Computed values

[DFT-PBEsol] KLiO [F-43m], using the LiAgO cell parameters: computed minimum direct band gap = 4.184 eV
[DFT-HSE06] Ag2InAlSeS3 [P1]: computed minimum direct band gap = 2.079 eV
[HSEsol] SnGe₅ [Imm2] (remark: doubtful): computed minimum direct band gap = 0.378 eV
[DFT-HSE06] ordered Hg₀.₂₅Zn₀.₇₅S₀.₂₅Se₀.₇₅ [Cm]: computed minimum direct band gap = 1.551 eV
[DD-RSH-CAM] ordered CsCuClI₀.₅Br₀.₅ [Amm2], +1.5% axial strain in the [001] direction: computed minimum direct band gap = 5.216 eV
[HISS] γ-TeO₂, shear strain of +1.5% between the [010] and [001] directions: computed minimum direct band gap = 5.098 eV [measured: unstrained TeO2 (alpha-TeO2 (paratellurite), P41212): smallest direct gap 3.79 eV (powder, diffuse reflectance spectroscopy)]
[PBE0] CaGaGeH [P3m1]: computed minimum direct band gap = 2.390 eV
[DFT-HSE06] chalcopyrite ZnGeP₂, biaxially strained by -1% in the (110) plane: computed minimum direct band gap = 1.941 eV, E(ε) − E(0) = 2.323 meV per atom, ⟨σ_∥⟩ (tension positive) = -1.871 GPa [measured: unstrained ZnGeP2 (chalcopyrite, I-42d): smallest direct gap 2.34 eV (298 K, at Gamma)]